We ran TASK on Sn3O4 in P21/c, No. 14 (under biaxial strain of +3.6% in the (100) plane) and found that its theoretical lowest direct band-gap energy E_dir is 3.437 eV.
When ordered NaMg0.5Hg0.5F3 in R3, No. 146 (uniaxial strain ε = +0.5% along [1-100]) is calculated with HSE06 hybrid DFT, the theoretical lowest direct band-gap energy E_dir is 5.082 eV.
When BaCaZnBi2 in Cmc21, No. 36 ((001) in-plane biaxial strain of +1.5%, no out-of-plane cell relaxation) is calculated with HSE06 hybrid DFT, the theoretical lowest direct band-gap energy E_dir is 0.474 eV.
When B2NP in P-4m2, No. 115 is calculated with DSH, the theoretical lowest direct band-gap energy E_dir is 2.297 eV.
When AlB2P3 in P3m1 (-1.5% uniaxial strain along [0001]) is calculated with HSE06 hybrid DFT, the theoretical lowest direct band-gap energy E_dir is 2.360 eV, the strain energy is 3.335 meV atom⁻¹ and the longitudinal stress in uniaxial tension (+) or compression (−) is -4.960 GPa.
When BSeCl in Amm2, No. 38 (+2% [010] uniaxial strain, lateral dimensions fixed) is calculated with EV93, the theoretical lowest direct band-gap energy E_dir is 2.160 eV.
When TiGe2O6 in P-31m, No. 162 is calculated with WC, the theoretical lowest direct band-gap energy E_dir is 2.453 eV.
When ordered GaP0.2As0.8 in I-4m2, No. 119 (under biaxial strain of +0.8% in the (001) plane) is calculated with SCAN, the theoretical lowest direct band-gap energy E_dir is 0.769 eV. When GaP0.2As0.8 (alloy, F-43m) is measured, the band gap is 1.67 eV (polycrystal, 1e+17 carriers per cm³, 300 K, direct, electroreflectance).
We ran DD-r2SCANH on ordered Rb0.5K0.5Sr0.75Ca0.25P in Fmm2, No. 42 and found that its theoretical lowest direct band-gap energy E_dir is 2.554 eV.
When Be2CdPbSe4 in I-4, No. 82 is calculated with r2SCAN meta-GGA, the theoretical lowest direct band-gap energy E_dir is 2.033 eV.
When ordered HfSn0.5Ge0.5O4 in Cmmm, No. 65 is calculated with DSH, the theoretical lowest direct band-gap energy E_dir is 4.800 eV.
We ran DFT (PBEsol) on HfTiN2S in I4mm, No. 107 (under biaxial strain of +0.5% in the (001) plane) and found that its theoretical lowest direct band-gap energy E_dir is 0.594 eV.
We ran LDA (VWN) on ordered TlCd0.5Zn0.5F3 in P4/mmm, No. 123 (pressurized to 8 GPa) and found that its theoretical lowest direct band-gap energy E_dir is 3.809 eV.
When LaAgCdSb2 in P3m1, No. 156 (pressurized to 4 GPa) is calculated with DD-RSH-CAM, the theoretical lowest direct band-gap energy E_dir is 0.939 eV.
We ran HSE06 hybrid DFT on CsI3 in R-3m, No. 166 and found that its theoretical lowest direct band-gap energy E_dir is 2.913 eV. When CsI3 (Pnma) is measured, the band gap is 1.79 eV (single crystal).
We ran DFT (PBEsol) on ordered BeHg0.5Zn0.5Se2 in Cm, No. 8 and found that its theoretical lowest direct band-gap energy E_dir is 1.063 eV.